With PET-OMAD-S (machine-learned potential), we obtain for tungsten phosphide [No. 187] (remark: without LO-TO splitting) a highest zone-center phonon frequency of 405 cm-1.
Calculations on L12 trinickel aluminide (under 12 GPa pressure) with PET-OMat-S (machine-learned potential) yield a volume of 10.6 Å³/atom.
With GGA-PBEsol, we obtain for a two-dimensional (2D) nanosheet of Mo2 S3 Se1 a hole mass (harmonic mean over directions) of 0.607 m_e.
With PET-OMat-S (machine-learned potential), we obtain for HfZr3O8 [Pmm2] (-1% biaxial strain in the (100) plane) an energy relative to the unstrained cell of 1.965 meV/atom and a mean in-plane stress, positive in tension of -2.801 GPa.
With GGA-PBEsol, we obtain for Bi2 Ge1 S7 Sb2 [No. 156] a mean electron effective mass of 0.21 m_e.
Calculations on Mg1 S2 Se2 Zn3 [No. 156] (uniaxial strain ∥ [1-100]: +2%) with GGA-PBEsol yield a lattice constant a of 3.976 Å, a lattice constant c of 12.91 Å, a density of 4.216 g/cm³, a mean distance to the nearest neighbour of 2.394 Å, a shortest distance from S to its first shell of neighbours of 2.329 Å and a longest distance from S to its first shell of neighbours of 2.451 Å.
Calculations on strontium zirconate [No. 38] with CHGNet 0.3.0 (machine-learned potential) yield a lowest optical phonon at the zone centre (negative if imaginary) of -90.65 cm⁻¹.
As measured, CaCO3 (Pnma) has a refractive index of 1.63 (aragonite, at 589 nm, single value). As measured, CaCO3 (R-3c) has an electronic permittivity of 2.17 (along c, infrared reflectance). Calculations on aragonite (calcium carbonate) with GGA-PBEsol yield a lowest optical phonon at the zone centre (negative if imaginary) of 82.82 cm⁻¹, a mean electronic relative permittivity of 2.952 and a long-wavelength refractive index (mean over directions) of 1.718.